DFT results

SnZn8Ge3O16 [Cm, monoclinic] was studied in HSE06, where its cell volume per atom equals 11 Å³ per atom. TaLa3O7 [C2221, orthorhombic] was studied in r2SCAN+rVV10 (remark: doubtful), where its cell volume per atom equals 15 Å³ per atom. Within GFN1-xTB (tight binding), alpha-Sn [Fd-3m] (-0.8% uniaxial strain along [001]) is found to have a cell volume per atom of 34 Å³ per atom. Experimentally, unstrained Sn (Fd-3m) has a volume of 34.19 Å³/atom (diffraction). Within r²SCAN, Ag2GeS2Te [Cmc21, orthorhombic] is found to have a cell volume per atom of 25 Å³ per atom. PbSi3C3Sn [Pm, monoclinic] (-1% (001) biaxial strain) was studied in LDA, where its cell volume per atom equals 15 Å³ per atom. Within PBEsol, Cd3SSeTe [P3m1, trigonal] is found to have a cell volume per atom of 29 Å³ per atom. GaAlO3 [R3c] was studied in r²SCAN, where its cell volume per atom equals 9 Å³ per atom. Within r²SCAN, VCuO3 [Cmcm, orthorhombic] is found to have a cell volume per atom of 14 Å³ per atom. CoPdO2 delafossite was studied in AM05, where its cell volume per atom equals 10 Å³ per atom. Within r²SCAN, AlGa3P2As2 [R3m, rhombohedral] (+2% (11-20) biaxial strain) is found to have a cell volume per atom of 22 Å³ per atom. Within AM05, GaB2NSb2 [P3m1, trigonal] is found to have a cell volume per atom of 16 Å³ per atom. Within PBEsol, PdBa3O4 [I4/mmm, tetragonal] is found to have a cell volume per atom of 18 Å³ per atom. Within HISS, Ru2Mn2YLaP4 [C222, orthorhombic] is found to have a cell volume per atom of 15 Å³ per atom. TlAgGeH6 [P312, trigonal] was studied in AM05, where its cell volume per atom equals 12 Å³ per atom. rock salt scandium monosulfide [Fm-3m, cubic] (ε_[110] = +2.4%, uniaxial) was studied in PBEsol, where its cell volume per atom equals 17 Å³ per atom. Measurements on unstrained ScS (Fm-3m) find a volume of 17.23 Å³/atom (diffraction). Ta2V3Mn [R-3m] was studied in HSEsol, where its cell volume per atom equals 14 Å³ per atom. WZ indium arsenide was studied in r²SCAN, where its cell volume per atom equals 29 Å³ per atom. Measurements on InAs (F-43m) find a volume of 27.79 Å³/atom (diffraction). NiRuBaGe2 [I-4m2, tetragonal] was studied in LDA, where its cell volume per atom equals 20 Å³ per atom. Within LDA, SnZrHfC [P-3m1, trigonal] is found to have a cell volume per atom of 17 Å³ per atom. Within rMS-RPBEl, Al3In3NP5 [P3m1, trigonal] (ε_[1-100] = +1.5%, uniaxial) is found to have a cell volume per atom of 22 Å³ per atom. CdZnMg4As4 [Cm, monoclinic] was studied in PBEsol, where its cell volume per atom equals 20 Å³ per atom. Within TM, Be3CdS3Se [Pmm2, orthorhombic] (ε_[100] = +3%, uniaxial) is found to have a cell volume per atom of 17 Å³ per atom. Within HSE06, dicalcium cuprate [Immm, orthorhombic] (-1% (100) biaxial strain) is found to have a cell volume per atom of 12 Å³ per atom. In experiments on unstrained Ca2CuO3 (Immm), the volume is 12.56 Å³/atom (diffraction). Within EAM (force field), L12 ZrAl3 [Pm-3m] (at 6 GPa) is found to have a cell volume per atom of 17 Å³ per atom. In the lab, ZrAl3 (I4/mmm) at ambient pressure shows a volume of 17.28 Å³/atom (diffraction). Within r²SCAN, Co4Nb2Ta2SiGe3 [I-42m, tetragonal] is found to have a cell volume per atom of 15 Å³ per atom. Within PBEsol, IrPtSi2 [Pmc21] is found to have a cell volume per atom of 14 Å³ per atom. Within PET-OMat-S (machine-learned potential), HfThCl8 [I-4m2] (+1.5% biaxial strain in the (110) plane) is found to have a cell volume per atom of 26 Å³ per atom. Within r²SCAN, TaTiB2 [Amm2, orthorhombic] is found to have a cell volume per atom of 11 Å³ per atom. Within PET-OMAD-S (machine-learned potential), ordered Cd0.25Zn0.75Se [R3m, rhombohedral] (-1.2% (11-20) biaxial strain) is found to have a cell volume per atom of 23 Å³ per atom. HfNa2I6 [R-3, rhombohedral] was studied in HSE06+D3, where its cell volume per atom equals 39 Å³ per atom. Within SevenNet-l3i5 (machine-learned potential), ScIr2Ga [Fm-3m] (+2% biaxial strain in the (110) plane) is found to have a cell volume per atom of 16 Å³ per atom. sulfuryl chloride [Fdd2, orthorhombic] (6 GPa) was studied in r2SCAN+D3(BJ), where its cell volume per atom equals 17 Å³ per atom.